Computed values

[LDA] CdSeMoO6, sheet: ionization energy = 8.58 eV
[PBE+D3(BJ)] Bi₂Sr₂MgCu₂O₈ (space group I4/mmm, #139), at 3 GPa: change in volume = -3.034 %
[PBE] LaAlTa₂O₈ (space group C2, #5), (100) biaxial strain, ε = +1%: energy relative to the unstrained cell = 1.464 meV/atom, mean in-plane stress, positive in tension = 2.025 GPa
[PBE] Mg₂Cd₂Se₃Te (space group P3m1, #156), (0001) biaxial strain, ε = +1.2%: strain normal to the (0001) plane = -0.995 %
[PBEsol] TiSSe, atomically thin sheet, ΔL/L0 = +3% along the in-plane direction orthogonal to a shortest lattice vector, other dimensions clamped: work function = 5.49 eV
[WC] TeMoO₆ (space group P2₁/m, #11): calculated band gap = 0.00 eV
[PBE] FeS (space group P4/nmm, #129), at 2 GPa (remark: doubtful): volume = 16.2 Å³/atom; vs experiment: FeS (P4/nmm) at ambient pressure: volume = 17.03 Å³/atom (298 K, diffraction)
[PW91] InGaPAs (space group P3m1, #156): volume = 25.1 Å³/atom
[r²SCAN] RuRh (space group C2), -0.5% biaxial strain in the (010) plane: density of states within about 0.2 eV of the Fermi level = 0.908 states/eV per atom, energy relative to the unstrained cell = 1.458 meV/atom, mean in-plane stress, positive in tension = -3.247 GPa
[r²SCAN] InSn (space group C222, #21) (remark: doubtful: it includes the strain energy of another functional's geometry): energy of formation = 0.08 eV/atom
[r²SCAN] BaSrZr₂O₆ (space group Pmm2, #25): lattice constant a = 4.176 Å, lattice constant b = 8.349 Å, lattice constant c = 4.179 Å, density = 5.737 g/cm³, mean distance to the nearest neighbour = 2.237 Å, shortest distance from O to its first shell of neighbours = 2.061 Å
[MS2] rhombohedral BiAlO3 (space group R3c) (remark: doubtful: it includes the strain energy of another functional's geometry): energy of formation = -2.28 eV/atom
[PBE] HfTi2MoSi4 (space group Pmmm) (remark: without LO-TO splitting): top optical phonon = 368 cm-1
[PET-MAD-S 1.6 (machine-learned potential)] YSc₂N₃ (space group P3̄m1, #164): energy of formation = -2.10 eV/atom
[r²SCAN] LiMn₄Fe₃O₁₂ (space group Im3̄, #204): net moment = 0.05 μB/atom
[TPSS] gamma-Ge₃N₄ (space group Fd3̄m, #227) (remark: doubtful: it includes the strain energy of another functional's geometry): energy relative to the P31c structure = 14.90 meV/atom
[PBEsol] MnTe (space group Cmcm), -1% uniaxial strain along [010] (remark: doubtful: the cell may not be fully relaxed): volume = 20.7 Å³/atom; vs experiment: unstrained MnTe (P63/mmc): volume = 25.20 Å³/atom (diffraction)
[SevenNet-0 (machine-learned potential)] Ru₃Co₂Al₅ (space group P2/m, #10), +1% [100] uniaxial strain: energy relative to the unstrained cell = 0.637 meV/atom, uniaxial stress, positive in tension = 1.556 GPa
[r²SCAN] Pt4SeS7, sheet, +2% biaxial strain in its plane (remark: doubtful): ionization energy = 6.58 eV
[PBEsol] Sc₂GeSiO₇ (space group Cm, #8), (001) biaxial strain, ε = +1.6%: longest distance from Si to its first shell of neighbours = 1.658 Å, strain normal to the (001) plane = -1.646 %
[PBE] Hf₂S₃Se, atomically thin sheet: ionization energy = 5.89 eV
[PBEsol] Cd₂SSe (space group P4/mmm, #123), (001) biaxial strain, ε = +2%: volume = 21.6 Å³/atom
[mBJ] Ca3Sn2O7 (space group Cmcm): hole mass (harmonic mean over directions) = 2.529 m_e
[r²SCAN] B2 CoAl, lattice parameters set to CoFe values (remark: without LO-TO splitting): top optical phonon = 340 cm-1